Computed values

| crystal | space group | case | functional | result | lab value |
|---|---|---|---|---|---|
| SrLi4N2 | I41/amd | - | PBEsol+D3(BJ) | directionally averaged hole effective mass (harmonic mean) 4.180 m_e | - |
| WMoTe4 | P-6m2 | +2% biaxial strain in the (0001) plane | SCAN | electron effective mass m* 0.74 m_e | - |
| Ruddlesden–Popper dipotassium nickel tetrafluoride | - | -1.2% biaxial strain in the (001) plane | vdW-DF-cx | maximum local spin moment 1.683 μB | unstrained K2NiF4 (K2NiF4 type, I4/mmm): ordered moment = 2 μB (for Ni) |
| NbTaAl2N4O2 | P1 | +2% biaxial strain in the (001) plane, other dimensions held | HSE06@PBE | calculated Eg 4.16 eV | - |
| ZrHfS4 | Cmmm | - | HSE06@PBE | calculated Eg 1.32 eV | - |
| zinc-blende HfC | F-43m | - | GGA-PBEsol | heat of formation -0.29 eV atom⁻¹ | HfC (cubic face-centered, Fm-3m): formation enthalpy = -1.19 eV/atom |
| Ag3Au3GaSb | R3m | - | GGA-PBEsol | heat of formation 0.01 eV atom⁻¹ | - |
| AlScN2 | R-3m | - | SCAN | calculated Eg 1.25 eV | - |
| CuPt-ordered GaAlAs2 | - | - | GFN1-xTB (tight binding) | Hill shear modulus 28.96 GPa; polycrystalline Young's modulus (Hill) 75.08 GPa; total energy with respect to the Pmn21 structure -2.75 meV atom⁻¹ | - |
| MoW3S8 | Pmm2 | -2.4% biaxial strain in the (010) plane | HSE06@PBE | calculated smallest direct gap 1.764 eV | Mo0.25W0.75S2 (alloy, P63/mmc): band gap = 2.27 eV (1 layer, 300 K, scanning tunnelling spectroscopy) |
| Nb2W | Fmmm | on the lattice of WMo2 | SevenNet-0 (machine-learned potential) | lowest zone-center optical phonon frequency (negative if imaginary) 81.95 cm⁻¹ | - |
| Al2In2FeTb | Cmcm | - | GGA-PBE | average volume per atom 19.9 Å3/atom | - |